{"formula": "Ti3MoS7Se", "sg": "P3m1", "case": "+3.6% uniaxial strain along [11-20]", "xc": "LDA", "remark": "doubtful", "DOS within ~0.4 eV of E_F [states/eV per atom]": 0.353}
{"formula": "MgO2", "sg": "Pa-3", "experiment": "MgO2 (Pa-3): optical gap = 4.41 eV (nanostructure, UV-Vis absorption)", "xc": "PBE", "calculated band gap [eV]": 4.19}
{"formula": "ordered Ga₀.₇₅Al₀.₂₅As₀.₇₅Sb₀.₂₅", "sg": "P3m1, No. 156", "case": "-1.2% biaxial strain in the (10-10) plane", "xc": "PET-OMat-S (machine-learned potential)", "energy difference ΔE with respect to the unstrained lattice [meV/atom]": 2.623, "mean in-plane stress (negative in compression) [GPa]": -1.417}
{"formula": "ordered Sn₀.₅Ge₀.₅Se", "sg": "R3̄m, No. 166", "case": "+1.5% uniaxial strain along [1-100]", "xc": "r2SCAN", "calculated band gap [eV]": 0.00}